## PtAs2 (Pa-3), Co substituting for Pt, 1 in 8
r²SCAN results
theoretical width of the largest electronic gap close to EF: 0.427 eV
theoretical highest occupied to lowest unoccupied eigenvalue gap: 0.000 eV
measured: undoped PtAs2 (Pa-3): band gap 0.5 eV

## Hg2MgS2Se (I-4m2), (100) surface plane, 4.2 Å thick layer
PW91 results
theoretical Eg^dir: 1.495 eV

## chalcopyrite CuGaSe2 (I-42d), (110) surface, 7.9 Å film
PBE results
electron affinity (EA): 3.94 eV
measured: CuGaSe2 (I-42d): electron affinity 4 eV

## orthorhombic BaCl2 (Pnma), (010) surface, 7.0 Å film
r²SCAN results
γ_surf: 0.35 J m⁻²

## cuprous oxide (Pn-3m), Ni(Cu) defect, 1 in every 16 substituted
PBEsol results
ΔE_sub: 0.51 eV

## Ag3PS3 (R3c)
PBEsol results
mh* (harmonic average over directions): 0.518 mₑ

## TaTe2 (P63/mmc)
LDA results
remark: doubtful: it includes the strain energy of another functional's geometry
formation energy from the elements: -0.35 eV atom⁻¹

## HfTi2N3 (hafnium titanium nitride) (I4/mmm), (110) surface plane, 6.5 Å thick layer
WC results
remark: doubtful: it includes the strain energy of another functional's geometry
γ_surf: 1.60 J m⁻²

## NiSi2P3 (Imm2), (100) surface plane, 10.5 Å thick layer
PBEsol results
γ_surf: 1.01 J m⁻²

## ordered Ta0.5Nb0.5C (R-3m), (11-20) surface plane, 4.8 Å thick layer
PBE results
DOS near EF (about ±0.2 eV): 0.590 states/eV per atom

## ordered Hf0.25Ti0.75Si2 (C222)
LDA results
DOS near EF (about ±0.4 eV): 0.334 states/eV per atom

## InGaO3 (indium gallium oxide) (R3c)
PBEsol results
volume: 11.0 Å³ per atom
measured: InGaO3 (P63/mmc): volume 11.42 Å³/atom (diffraction)